r²SCAN run on ordered Zr0.25Ti0.75O2 in P2, No. 3 finished: atomic volume = 10.8 A^3/atom
SevenNet-l3i5+D3(BJ) (machine-learned potential) run on K4SrSe2F2 in P4/mmm, No. 123, +1.2% uniaxial strain parallel to [001] finished: atomic volume = 38.9 A^3/atom
MACE-MPA-0+D3(BJ) (machine-learned potential) run on tetragonal PbTiO3 in P4mm, +0.8% biaxial strain in the (001) plane finished: atomic volume = 12.9 A^3/atom; vs measured: unstrained PbTiO3 (P4mm): volume 12.67 Å³/atom (158 K, diffraction)
PET-OMat-S (machine-learned potential) run on In3PAsSb in P3m1, No. 156 finished: atomic volume = 30.8 A^3/atom